Simulation summary

Crystal	Symmetry	System	Functional	Remark	Result	lab value
PtAgRu₃	R3m	-	r2SCAN+rVV10	doubtful: it includes the strain energy of another functional's geometry	formation energy per atom 0.24 eV/atom	-
L10 PdFe	-	-	PBEsol	-	density of electronic states g(E) within roughly 0.2 eV on either side of the Fermi level 0.637 states/eV per atom; average Fermi velocity 4.728 10⁵ m/s; spin polarization P close to the Fermi level -57.43 %; highest spin magnetic moment among all atomic sites 2.890 μB	ordered moment = 3.01 μB (for Fe, extrapolated from room temperature to 0 K, by neutron diffraction)
MnFeNi₂	C2/m	[100] axis strained uniaxially by +2%	MACE-MPA-0 (machine-learned potential)	not the ground state	atomic volume 11.6 Å3/atom	-
BaPI	Cc	biaxial ε_∥ = +2.4%, (010) plane	PBE	-	atomic volume 37.6 Å3/atom	-
SiGe	R3̄m	-	HSEsol	-	calculated direct gap E_g,dir 1.019 eV	-
SnSi₃	R3m	-	PET-OMAD-S (machine-learned potential)	without LO-TO splitting	maximum zone-center phonon frequency (no LO-TO splitting) 452 cm⁻¹	-
CoNiAl₂	P4/mmm	biaxial ε_∥ = +3%, (001) plane	PET-OMat-S (machine-learned potential)	-	atomic volume 12.1 Å3/atom	-
GeSb₂Se₄	I4̄m2	-	HSEsol	doubtful: the step to a band edge, which was taken from another method's bands, may not hold here	calculated band gap 0.00 eV	-
MnFeTiO₅	Cm	-	PET-OMat-S (machine-learned potential)	-	frequency of the lowest Γ-point optical mode (negative values denote imaginary frequencies) 98.70 cm⁻¹	-
CrCuSeTe	P3m1	-	HSE06	-	highest spin magnetic moment among all atomic sites 3.304 μB	-
layered perovskite Sr2RuO4	I4/mmm	+3% biaxial strain in the (100) plane	PET-OMat-S (machine-learned potential)	-	atomic volume 14.5 Å3/atom	unstrained Sr2RuO4 (I4/mmm): volume = 13.55 Å³/atom (100 K, diffraction)
SnO	-	sheet, -3% uniaxial strain along a shortest lattice vector	PBEsol	-	calculated band gap 2.92 eV	-
Ba₂PCl	R3̄m	[11̄00] axis strained uniaxially by +3%	PET-OMat-S (machine-learned potential)	-	atomic volume 36.9 Å3/atom	unstrained Ba2PCl (R-3m): volume = 35.15 Å³/atom (diffraction)
IrCu	Cmmm	-	r²SCAN	-	density of electronic states g(E) within roughly 0.2 eV on either side of the Fermi level 1.028 states/eV per atom; average Fermi velocity 3.952 10⁵ m/s	-
Fe₃Cu	Cmmm	-	PET-OMat-S (machine-learned potential)	-	formation energy per atom 0.14 eV/atom	-
MnPdPt₃Ni₃	P4mm	-	PBEsol	-	net spin moment 0.68 μB per atom	-
La₂CH₂	I4̄m2	-	PBEsol	-	atomic volume 25.1 Å3/atom	-
rock-salt ScN	Fm-3m	-	PBE0	doubtful: the step to a band edge, which was taken from another method's bands, may not hold here	calculated direct gap E_g,dir 2.707 eV	smallest direct gap = 2.1 eV (rock-salt)
NdLaSe₆	-	2D slab	r2SCAN+D3(BJ)	doubtful	electron work function 5.84 eV	-
Ti2GaAl	Pmmm	+2% biaxial strain in the (001) plane	PBE	-	maximum first-shell bond length around gallium 2.881 Å; strain perpendicular to the (001) plane -1.391 %	-
GaAlAsBi	Pmm2	[001] axis strained uniaxially by -1%	PBE	-	E_strained − E_unstrained 0.503 meV/atom; uniaxial tensile stress (negative in compression) -0.538 GPa	-
TiSiN₂O	Cc	biaxial ε_∥ = +1.2%, (010) plane	r²SCAN	-	atomic volume 14.2 Å3/atom	-
Ir₃Ni₅	Cmm2	-	PBE	-	density of electronic states g(E) within roughly 0.2 eV on either side of the Fermi level 1.595 states/eV per atom	-
SnGeSe2	Pmc21	-	MS2	doubtful	average electron effective mass 0.28 mₑ	-
GaAl₂N₃	Cm	ε = -3.6% along [100], all other strain components zero	HSE06@PBE	-	calculated band gap 4.68 eV	GaAl2N3 (alloy, P63mc): band gap = 4.87 eV (film, optical transmittance and reflectance)
Tl2MgZnH6	Fm-3m	-	PBEsol	-	lattice parameter along the a axis 7.813 Å; crystal density 7.027 g cm⁻³; average nearest-neighbor distance 2.054 Å; d_min(Tl–first shell) 2.764 Å; maximum first-shell bond length around thallium 2.764 Å	-
HgZnSeTe	P2	-	HSE06@PBE	-	calculated band gap 0.60 eV	-
La2PtGeO6	R-3	-	r2SCAN+rVV10	doubtful: it includes the strain energy of another functional's geometry	formation energy per atom -2.43 eV/atom	-
Ga₄As₃	R3̄m	-	PBEsol	-	crystal density 6.327 g cm⁻³; average nearest-neighbor distance 2.603 Å; lattice parameter along the a axis 3.791 Å; c-axis length 31.85 Å; mean distance between the Ga site and its first-shell neighbors 2.640 Å	-
MoReS₂Se₂	P6̄m2	-	r²SCAN	-	net spin moment 0.12 μB per atom	-
Sc₃Al₂N₅	Immm	-	PET-OMat-S (machine-learned potential)	-	atomic volume 10.4 Å3/atom	-
CSi₂O₆	C2	-	PBEsol+D3(BJ)	-	directionally averaged hole effective mass (harmonic mean) 2.721 mₑ	-